Simulation summary

DFT-LDA predicts that the FeMn3(10-11) surface (P63/mmc) (11.5 Å film) (remark: doubtful: it includes the strain energy of another functional's geometry) has a surface energy of 4.23 J m⁻².

r²SCAN gives a Cd-on-Ir substitution in IrCa4O6 (R-3c) (1 in 4) a lattice constant a of 9.482 Å, a c lattice constant of 11.12 Å, an average distance from the impurity site to the 6 nearest atoms of 2.281 Å and a per-atom volume change ΔV/V_0 of 3.323 %.

HSE gives the PdRhFe(110) surface (P4/nmm) (3.8 Å film) (remark: doubtful) a DOS within ~0.2 eV of E_F of 0.368 states/eV per atom.

HSE predicts that Nb2Zr3N5 (C2/m) has a calculated energy gap of 0.00 eV.

PBEsol+DMFT predicts that Sc2TiMnSi2 (P-4m2) has a maximum PM-phase persistent d-shell moment of 1.566 μB and a largest instantaneous d-shell magnetic moment of 2.514 μB.

HSE gives the Ni3La2Si2(100) surface (C2/m) (9.5 Å film) a work function Φ of 2.35 eV.

PET-MAD-S 1.6 (machine-learned potential) gives Ta4N5 (I4/m) a volume of 11.2 Å³/atom.

GGA-PBEsol gives B6P (R-3m) a mass per unit volume of 2.622 g cm⁻³, an average nearest-neighbor distance ⟨d_NN⟩ of 1.762 Å, a lattice constant a of 5.971 Å, a c lattice constant of 11.79 Å and an average distance d_avg from P to the 3 nearest atoms of 1.909 Å. As measured, it has a density of 2.6 g/cm³ (rhombohedral) and a = 5.99, c = 11.84 Å (rhombohedral).

r²SCAN gives RuBaPF (P4/nmm) a formation energy per atom of -2.25 eV per atom.

WC predicts that the (110) surface of zircon-type ScAsO4 (I41/amd) (9.5 Å film) has a calculated energy gap of 3.49 eV.

r²SCAN predicts that ordered Mg0.125Hg0.125Cd0.75S0.5Se0.5 (Pm) has a calculated energy gap of 1.06 eV.

r²SCAN predicts that the Ir5Cr(110) surface (Amm2) (6.9 Å film) (remark: doubtful) has a surface energy of 2.87 J m⁻².

HSE gives LaNbO4 (lanthanum niobate) (I41/a) a calculated largest eigenvalue gap in the neighborhood of the Fermi level of 5.883 eV and a calculated ε(lowest unoccupied) − ε(highest occupied) of 5.883 eV. Experimentally, LaNbO4 (monoclinic fergusonite, C2/c) has a band gap of 4.35 eV (powder, UV-vis diffuse reflectance).

GGA-PBEsol gives CuIr2La2 (C2/m) (remark: doubtful: it relaxed to a cell whose proportions differ from the given one's by over 8%) a DOS within ~0.4 eV of E_F of 0.623 states/eV per atom.

r²SCAN gives YbMgSn (P31m) a lattice constant a of 7.588 Å and a c lattice constant of 4.663 Å.

AM05 gives a neutral Pt vacancy (site 1 of 4) in InCu2Pt9 (P4/mmm) (24-atom cell) a DOS within ~0.4 eV of E_F of 0.865 states/eV per atom.